Computed values

Compound, Symmetry, Case, Method, Result, experimental value
RbAlO2 (rubidium aluminate), Fd-3m, keeping the CsAlO2 lattice, LDA, bulk modulus 91 GPa, -
B8N7P, Cm, [100] axis strained uniaxially by +0.8%, GFN1-xTB (tight binding), cell volume per atom 7 A^3/atom, -
WMo2SnSe8, P-6m2, -, PBE+D3(BJ), cell volume per atom 21 A^3/atom, -
V6GaPb, Pm-3, -, WC, magnetic moment 0.0 μ_B/atom, -
AlGaN2, P-6m2, -, LDA, ΔEf -0.8 eV per atom, -
wurtzite indium antimonide, -, -, SCAN, cell volume per atom 35 A^3/atom, InSb (F-43m): volume = 33.85 Å³/atom (diffraction)
In5Ga3P8, C2, -, PBEsol, theoretical density 4.772 g/cm³; mean nearest-neighbour (NN) spacing 2.431 Å; lattice parameter a 11.84 Å; unit-cell parameter b 6.649 Å; c 9.373 Å; lattice angle β of the conventional cell 103.5 degrees, -
CuAu-ordered Ga2AsSb, -, -, PBEsol, bulk modulus 59 GPa, -
InGa2P3, P63mc, -, HSE06, calculated bandgap 1.7 eV, -
CdP2 (cadmium diphosphide), I4122, -, PET-MAD-S 1.6 (machine-learned potential), cell volume per atom 23 A^3/atom, CdP2 (Pna21): volume = 23.07 Å³/atom (diffraction)
Pb3C2Ge, C2221, -, PBE, theoretical density 8.588 g/cm³; mean nearest-neighbour (NN) spacing 2.410 Å; lattice parameter a 5.771 Å; unit-cell parameter b 16.84 Å; c 5.716 Å; mean radius of the first coordination shell around the lead site 2.375 Å, -
Sc2AlGaO6, R3, +2.4% equibiaxial strain in (0001), SevenNet-l3i5 (machine-learned potential), total energy per atom referenced to zero strain 14.64 meV/atom; half-trace of the in-plane stress tensor (compression negative) 9.099 GPa, -